Task: estimate the MACE-MPA-0+D3(BJ) (machine-learned potential) result for tetragonal In2S3 (-1.5% (001) biaxial strain).
Answer: atomic volume 23 A^3/atom
When unstrained In2S3 (I41/amd) is measured, the volume is 23.49 Å³/atom (293 K, diffraction).

Q: What does CHGNet 0.3.0 (machine-learned potential) give for a free-standing 2D crystal of GeS?
A: The lowest zone-centre optic mode frequency (negative when imaginary) is 55.61 1/cm.

Q: What does SevenNet-l3i5 (machine-learned potential) give for Li2LuCl5 (I4/m)?
A: The C44 is 4.52 GPa, the ν (Hill average) is 0.287, the polycrystalline P-wave velocity is 3.234 km/s, the transverse sound velocity vt of the polycrystalline aggregate is 1.768 km/s and the elastic Debye temperature θD is 202.8 K.

Q: What does PET-MAD-S 1.6 (machine-learned potential) give for Ge3N8Sn3 (#174) (+1.2% (0001) biaxial strain)?
A: The strain energy per atom is 3.295 meV per atom and the mean in-plane stress σ∥ (positive = tensile) is 3.087 GPa.

Q: What does DFT-PBE give for As7Ca5Ni9 (#174)?
A: The ΔHf is -0.7 eV/atom.

Q: What does PBE0@PBE give for HgS2Zn (#160)?
A: The theoretical electronic band gap is 2.0 eV.

Task: estimate the DFT-PBE result for O2Sn (#180).
Answer: theoretical electronic band gap 1.6 eV
When O2Sn (rutile, P42/mnm) is measured, the band gap is 3.8 eV (powder, UV-vis-NIR diffuse reflectance).

Task: estimate the MACE-MPA-0 (machine-learned potential) result for CO8Si2Sn (#5).
Answer: G_Hill 30.25 GPa and isotropic Young's modulus in the Voigt–Reuss–Hill (VRH) scheme 69.56 GPa

Q: What does DFT (LDA) give for K2NbO6Ta (#225) (remark: doubtful: it includes the strain energy of another functional's geometry)?
A: The ΔHf is -3.0 eV/atom.

Q: What does DFT-r2SCAN give for ScAl2N3 (P63mc) (remark: without LO-TO splitting)?
A: The highest-frequency Γ mode without LO–TO splitting is 840 1/cm.

Q: What does DFT-PBEsol give for Mg2SSe (P-4m2) (+1% uniaxial strain along [110], other dimensions held)?
A: The static relative permittivity is 7.

Task: estimate the Tersoff (force field) result for GeSi5 (#12) (+3.6% (100) biaxial strain).
Answer: atomic volume 21 A^3/atom

Task: estimate the DFT-PBEsol result for CuZr (Cm).
Answer: mean density of states in a window of roughly ±0.2 eV centred on EF 0.986 states/eV per atom

Q: What does DFT-PBE give for MnS8Ta4 (#194) (-1.2% (0001) biaxial strain)?
A: The atomic volume is 18 A^3/atom.

Task: estimate the DFT-PBEsol result for S2SeTeZn4 (#156) (P3m1 site ordering, fraction of unlike pairs = 30%).
Answer: atomic volume 22 A^3/atom

Q: What does PET-MAD-S 1.6 (machine-learned potential) give for C5Mo6 (#12)?
A: The atomic volume is 11 A^3/atom.

Q: What does DFT-r2SCAN give for Ba2TiSnO6 (P4/mmm) (+2% biaxial strain in the (001) plane, other dimensions held)?
A: The average nearest-neighbour interatomic distance is 2.197 Å, the smallest first-neighbour distance of titanium is 1.955 Å and the d_max from Ti to its first coordination shell is 2.078 Å.

Q: What does DFT-PBEsol give for O4PSc (#82)?
A: The C33 is 74.82 GPa, the C44 is 17.31 GPa, the ν (Hill average) is 0.384, the polycrystalline P-wave velocity is 6.610 km/s, the transverse sound velocity vt of the polycrystalline aggregate is 2.866 km/s and the elastic Debye temperature θD is 345.6 K.

Task: estimate the DFT-r2SCAN result for BaO9Sr2Ti3 (#164).
Answer: unit cell dimension a 5.577 Å, unit-cell edge length c 6.824 Å, density 5.421 g cm⁻³ and average nearest-neighbour interatomic distance 2.129 Å

Q: What does DFT-r2SCAN give for Ba3BPO7 (P63mc) (+1.5% uniaxial strain along [0001])?
A: The strain energy per atom is 1.036 meV per atom and the uniaxial normal stress (compression negative) is 1.582 GPa.

Q: What does MACE-MPA-0 (machine-learned potential) give for GaO4ScZn (#160)?
A: The ΔHf is -2.5 eV/atom.

Q: What does DFT-r2SCAN give for Cr2LaO7Sr2 (#107)?
A: The total magnetic moment per atom is 0.4 μ_B/atom.

Task: estimate the PET-OMat-S+D3(BJ) (machine-learned potential) result for La2MgO4 (#139) (-0.8% (001) biaxial strain).
Answer: atomic volume 13 A^3/atom

Task: estimate the WC result for Zn3S2Se (Cc) (-1.6% uniaxial strain along [100]).
Answer: theoretical lowest direct bandgap 2.204 eV